Simulation summary

1. ZrGe (P6_3/mmc, No. 194), input structure: wurtzite (B4): PET-OMAD-S (machine-learned potential) V/N 24.7 Å^3/atom
2. HfZr2Pt4Bi4 (I-42m): PBEsol V/N 24.1 Å^3/atom
3. MoN (P6_3/mmc, No. 194), uniaxially strained by +1.6% along [1-100]: r2SCAN+SOC V/N 10.1 Å^3/atom; vs measured: unstrained MoN (P63mc): volume 10.01 Å³/atom (diffraction)
4. Al2In3Sb3As2 (Cm, No. 8), at p = 1 GPa: SevenNet-0+D3(BJ) (machine-learned potential) V/N 29.1 Å^3/atom
5. ScTlSe2O8 (P-3m1): r2SCAN V/N 17.2 Å^3/atom
6. Zr3Cd2O8 (C2/m, No. 12), (010) biaxial strain, ε = +0.5%: r2SCAN V/N 14.4 Å^3/atom
7. LaRhH6 (R-3m): vdW-DF3-opt1 V/N 9.0 Å^3/atom
8. Ni5RuWNb (Pmm2, No. 25), (001) biaxial strain, ε = -3%: PBEsol V/N 11.9 Å^3/atom
9. TiCr2Te2Se2 (Cm, No. 8), uniaxially strained by -0.5% along [100]: PET-OMat-S (machine-learned potential) V/N 22.3 Å^3/atom
10. SnSi4Ge4C (Cm, No. 8): LDA V/N 19.1 Å^3/atom
11. L21 SnCo2Mn, uniaxially strained by +3% along [110]: PET-OMat-S (machine-learned potential) V/N 13.6 Å^3/atom; vs measured: unstrained SnCo2Mn (Fm-3m): volume 13.57 Å³/atom (diffraction)
12. HgCd3Se2Te2 (R3m): r2SCAN V/N 32.1 Å^3/atom
13. Ruddlesden–Popper Sr3Ti2O7 (I4/mmm), -0.75% biaxial strain in the (100) plane: MACE-MPA-0+D3(BJ) (machine-learned potential) V/N 12.9 Å^3/atom; vs measured: unstrained Sr3Ti2O7 (I4/mmm): volume 12.92 Å³/atom (diffraction)
14. GaCu2AgTe4 (I-42m, No. 121), (001) biaxial strain, ε = -1%: r2SCAN V/N 27.4 Å^3/atom
15. VSe (P6_3/mmc, No. 194), (0001) biaxial strain, ε = +1%: r2SCAN (remark: not the ground state) V/N 19.5 Å^3/atom; vs measured: unstrained VSe (P63/mmc): volume 16.59 Å³/atom (diffraction)
16. In4BAs3Sb2 (Cm, No. 8): PET-MAD-S 1.6 (machine-learned potential) V/N 27.1 Å^3/atom